Q: What does PBEsol give for LiGa (space group Fd-3m, No. 227) (-3% biaxial strain in the (001) plane)?
A: The volumetric mass density is 4.503 g/cm³ and the strain along the (001) plane normal is 3.221 %.

When RuAl (Pm-3m) is measured, the density is 7.95 g/cm³ (B2) and a = 2.992 Å (quoted from Fleischer et al.).
Task: estimate the PBEsol result for B2 RuAl (space group Pm-3m).
Answer: volumetric mass density 8.066 g/cm³, ⟨dNN⟩ 2.577 Å, unit cell dimension a 2.976 Å and average nearest-neighbor distance at the 8-coordinate Ru site 2.577 Å

Measurements on Cu3P (Cu3As type, hexagonal) find a density of 7.15 g/cm³.
Q: What does PBEsol give for copper(I) phosphide (space group P63/mmc, No. 194)?
A: The volumetric mass density is 7.434 g/cm³, the ⟨dNN⟩ is 2.311 Å, the unit cell dimension a is 4.013 Å, the lattice parameter c is 7.098 Å and the d_avg (Cu site to first-shell neighbours) is 2.553 Å.

In experiments on Au2S (Pn-3m), the density is 11 g/cm³ (cubic, 298 K).
Q: What does PBEsol give for Au2S (space group Pn-3m)?
A: The volumetric mass density is 9.858 g/cm³.

Q: What does PBEsol give for TaVN (space group P3m1, No. 156)?
A: The volumetric mass density is 11.53 g/cm³, the ⟨dNN⟩ is 2.049 Å, the unit cell dimension a is 2.985 Å, the lattice parameter c is 4.592 Å and the average nearest-neighbor distance at the 3-coordinate V site is 2.004 Å.

Task: estimate the PBEsol result for SrHgO2 (space group R-3m, No. 166) (remark: doubtful).
Answer: volumetric mass density 6.622 g/cm³ and lattice parameter c 19.01 Å

Q: What does PBEsol give for ordered Sn0.5Si0.5O2 (space group I41/a, No. 88)?
A: The volumetric mass density is 5.966 g/cm³, the ⟨dNN⟩ is 1.736 Å, the unit cell dimension a is 4.684 Å, the lattice parameter c is 10.70 Å and the average nearest-neighbor distance at the 8-coordinate Sn site is 2.198 Å.

Q: What does r2SCAN give for KCuP (space group P63/mmc, No. 194)?
A: The volumetric mass density is 3.279 g/cm³, the ⟨dNN⟩ is 2.636 Å, the unit cell dimension a is 3.879 Å, the lattice parameter c is 10.39 Å and the average nearest-neighbor distance at the 3-coordinate Cu site is 2.239 Å.

Task: estimate the PBEsol result for WNbGeSi3 (space group P4mm, No. 99).
Answer: volumetric mass density 8.430 g/cm³, ⟨dNN⟩ 2.634 Å, unit cell dimension a 3.247 Å, lattice parameter c 8.103 Å and average nearest-neighbor distance at the 10-coordinate Nb site 2.698 Å

Q: What does PBEsol give for MgHg2S3 (space group I-4m2, No. 119)?
A: The volumetric mass density is 5.906 g/cm³, the ⟨dNN⟩ is 2.498 Å, the unit cell dimension a is 4.132 Å, the lattice parameter c is 17.18 Å and the average nearest-neighbor distance at the 4-coordinate Hg site is 2.547 Å.

Q: What does PBEsol give for Y2InN3 (space group P-3m1, No. 164)?
A: The volumetric mass density is 6.778 g/cm³, the ⟨dNN⟩ is 2.383 Å, the unit cell dimension a is 3.416 Å, the lattice parameter c is 8.114 Å and the average nearest-neighbor distance at the 6-coordinate Y site is 2.401 Å.

Experiment gives YB2 (P6/mmm) a density of 5.05 g/cm³ (AlB2 type, calculated from lattice parameters) and a = 3.3 Å (AlB2 type).
Q: What does PBEsol give for AlB2-type yttrium diboride?
A: The volumetric mass density is 5.173 g/cm³, the ⟨dNN⟩ is 2.156 Å, the unit cell dimension a is 3.275 Å, the lattice parameter c is 3.819 Å and the average nearest-neighbor distance at the 3-coordinate B site is 1.891 Å.

As measured, unstrained Cu (Fm-3m) has a density of 8900 kg/m³ (300 K).
Q: What does PBEsol give for fcc copper (+1.6% biaxial strain in the (001) plane)?
A: The volumetric mass density is 9.266 g/cm³, the ⟨dNN⟩ is 2.509 Å, the d_min(Cu–first shell) is 2.509 Å, the longest Cu bond length in the first coordination shell is 2.560 Å and the strain along the (001) plane normal is -2.424 %.

Q: What does PBEsol give for WTa2 (space group P-3m1)?
A: The volumetric mass density is 17.90 g/cm³, the ⟨dNN⟩ is 2.780 Å, the unit cell dimension a is 4.553 Å, the lattice parameter c is 2.820 Å and the average nearest-neighbor distance at the 8-coordinate Ta site is 2.804 Å.

Task: estimate the PBEsol result for Ir2B (space group Fm-3m).
Answer: volumetric mass density 17.81 g/cm³, ⟨dNN⟩ 2.287 Å, unit cell dimension a 5.283 Å and average nearest-neighbor distance at the 8-coordinate B site 2.287 Å

Q: What does PBEsol give for SrPb3Te4 (space group Pm-3m, No. 221)?
A: The volumetric mass density is 7.402 g/cm³, the ⟨dNN⟩ is 3.246 Å, the unit cell dimension a is 6.492 Å, the average distance from Sr to its 6 nearest neighbors is 3.246 Å and the average distance from Pb to its 6 nearest neighbors is 3.246 Å.

Experiment gives Mg2Ge (Fm-3m) a density of 3.08 g/cm³ (antifluorite) and a = 6.38 Å (antifluorite, 298 K).
Q: What does PBEsol give for cubic magnesium germanide?
A: The volumetric mass density is 3.131 g/cm³, the ⟨dNN⟩ is 2.754 Å, the unit cell dimension a is 6.360 Å and the average nearest-neighbor distance at the 8-coordinate Ge site is 2.754 Å.

Q: What does PBEsol give for RuIrAlCu (space group P3m1, No. 156)?
A: The volumetric mass density is 11.92 g/cm³, the ⟨dNN⟩ is 2.574 Å, the unit cell dimension a is 2.731 Å, the lattice parameter c is 8.278 Å and the average nearest-neighbor distance at the 12-coordinate Al site is 2.645 Å.

Measurements on Li (Im-3m) find a density of 0.533 g/cm³ (bcc, 293 K) and a = 3.51 Å (298 K).
Q: What does PBEsol give for bcc lithium (started as I-43d)?
A: The volumetric mass density is 0.572 g/cm³, the ⟨dNN⟩ is 2.969 Å, the unit cell dimension a is 3.428 Å and the minimum nearest-neighbour distance for Li is 2.969 Å.

Experimentally, ZrS (P4/nmm) has a = 3.55, c = 6.31 Å (diffraction).
Q: What does PBEsol give for zirconium monosulfide (space group P4/nmm, No. 129)?
A: The volumetric mass density is 5.921 g/cm³, the ⟨dNN⟩ is 2.592 Å, the unit cell dimension a is 3.577 Å, the lattice parameter c is 5.405 Å and the average nearest-neighbor distance at the 14-coordinate S site is 3.107 Å.

Task: estimate the PBEsol result for MoPdSi2 (space group P4/mmm, No. 123).
Answer: volumetric mass density 7.817 g/cm³, ⟨dNN⟩ 2.587 Å, unit cell dimension a 3.070 Å, lattice parameter c 5.828 Å and average nearest-neighbor distance at the 8-coordinate Mo site 2.558 Å

Q: What does PBEsol give for LiMg (space group P-6m2, No. 187)?
A: The volumetric mass density is 1.238 g/cm³, the ⟨dNN⟩ is 3.093 Å, the unit cell dimension a is 3.096 Å, the lattice parameter c is 5.047 Å and the average nearest-neighbor distance at the 12-coordinate Mg site is 3.094 Å.

Task: estimate the PBEsol result for ordered In0.5Sc0.5N (space group R3m, No. 160).
Answer: volumetric mass density 5.286 g/cm³, ⟨dNN⟩ 2.101 Å, unit cell dimension a 3.483 Å, lattice parameter c 16.85 Å and average nearest-neighbor distance at the 4-coordinate Sc site 2.095 Å

Q: What does PBEsol give for ScAlP2 (space group P-4m2, No. 115)?
A: The volumetric mass density is 2.426 g/cm³, the ⟨dNN⟩ is 2.426 Å, the unit cell dimension a is 3.951 Å, the lattice parameter c is 5.871 Å and the average nearest-neighbor distance at the 4-coordinate P site is 2.463 Å.